{"compound": "SrTaO2N", "space_group": "C2221", "method": "hybrid DFT (HSE06)", "theoretical band gap [eV]": 2.1, "experiment": "SrTaO2N (alloy, I4/mcm): band gap 2.11 eV"}
{"compound": "ZrCu2Ga3", "space_group": "Cmmm", "method": "DFT (r2SCAN)", "theoretical band gap [eV]": 0.0}
{"compound": "BiMg2AlO6", "space_group": "R3", "method": "hybrid DFT (HSE06)", "theoretical band gap [eV]": 3.1}
{"compound": "Na3PaF7", "space_group": "Cm", "method": "hybrid DFT (HSE06)", "theoretical band gap [eV]": 3.0}
{"compound": "Hf2P", "space_group": "Pnnm", "method": "DFT (r2SCAN)", "theoretical band gap [eV]": 0.0}
{"compound": "KSrPuO4", "space_group": "Cm", "method": "DFT (r2SCAN)", "theoretical band gap [eV]": 0.9}
{"compound": "RbFeH4", "space_group": "C2/m", "method": "hybrid DFT (HSE06)", "theoretical band gap [eV]": 0.9}
{"compound": "Li6CuB4O10", "space_group": "P-1", "method": "hybrid DFT (HSE06)", "theoretical band gap [eV]": 4.3}
{"compound": "C11H9F3N2O3", "space_group": "P-1", "method": "hybrid DFT (HSE06)", "theoretical band gap [eV]": 3.6}
{"compound": "Ca3PbSe4", "space_group": "Cmmm", "method": "r2SCAN+rVV10", "theoretical band gap [eV]": 2.5}
{"compound": "Ag5MgSbO6", "space_group": "P-31c", "method": "hybrid DFT (HSE06)", "theoretical band gap [eV]": 1.1}
{"compound": "Rb4V3F10", "space_group": "I4/mmm", "method": "hybrid DFT (HSE06)", "theoretical band gap [eV]": 3.6}